First-principles data

| Crystal | Symmetry | System | lab value | Method | Remark | Result |
|---|---|---|---|---|---|---|
| hafnium indium carbide MAX phase | - | at 8 GPa | - | r2SCAN | - | D(E) averaged from about 0.2 eV below to about 0.2 eV above EF 0.228 states/eV per atom |
| Si6CSn2Ge3 | C2 | - | - | PET-OMAD-S (machine-learned potential) | - | bulk elastic modulus 81 GPa |
| AgCaAsS4 | I-4, No. 82 | - | - | MACE-MPA-0 (machine-learned potential) | without LO-TO splitting | top zone-centre optical mode 363 cm^-1 |
| Tl2Ga2Se3Te | R3m, No. 160 | +1.6% biaxial strain in the (0001) plane | - | PBE0+SOC | - | computed bandgap energy 0.73 eV |
| Ti2Zr3WC3 | P3m1 | on the lattice of Ti2Ta3WC3 | - | SOGGA | - | D(E) averaged from about 0.2 eV below to about 0.2 eV above EF 0.837 states/eV per atom |
| Ra2BaSr3Se6 | Cm, No. 8 | - | - | r2SCAN | doubtful | me* 0.42 mₑ |
| Sc4SiSe3 | I4/mmm | +1% uniaxial strain along [100] | - | PET-OMAD-S (machine-learned potential) | - | total energy per atom referenced to zero strain 1.209 meV atom⁻¹; uniaxial stress σ (positive in tension) 1.934 GPa |
| PbO2 | Pnma | - | PbO2 (P42/mnm): volume 13.88 Å³/atom (diffraction) | PBEsol | - | volume per atom 13.4 Å^3/atom |
| copper gallium oxide (CuGaO2) | I-42d, No. 122 | - | CuGaO2 (R-3m): density 6.034 g/cm³ (X-ray) | r2SCAN | - | mass per unit volume 5.850 g/cm3; average nearest-neighbor distance ⟨dNN⟩ 1.916 Å; unit-cell edge length a 4.644 Å; unit-cell parameter c 8.699 Å; minimum distance from Cu to any other atom 2.098 Å |
| SnTaNbS4O2 | Cm, No. 8 | - | - | LDA | - | D(E) averaged from about 0.4 eV below to about 0.4 eV above EF 0.259 states/eV per atom |
| Ti4ZrMo3C4 | R3m, No. 160 | - | - | vdW-DF-C09 | - | D(E) averaged from about 0.4 eV below to about 0.4 eV above EF 0.854 states/eV per atom |
| HfZrTiSe6 | P312 | - | - | rVV10 | - | ΔHf -1.21 eV atom⁻¹ |
| Zn2PS4 | I-42m, No. 121 | on the lattice of Cu2PS4 | - | r2SCAN | - | average nearest-neighbor distance ⟨dNN⟩ 2.222 Å; avg. NN distance at the Zn site (4 neighbors) 2.319 Å |
| ZrNb4 | C2/m, No. 12 | on the lattice of TiNb4 | - | HSE06 | - | D(E) averaged from about 0.2 eV below to about 0.2 eV above EF 1.123 states/eV per atom |
| Ti2VMoC4 | R3m | - | - | SevenNet-l3i5 (machine-learned potential) | - | bulk elastic modulus 272 GPa |
| SrCdS2O8 | R-3, No. 148 | - | - | SevenNet-0 (machine-learned potential) | - | volume per atom 13.1 Å^3/atom |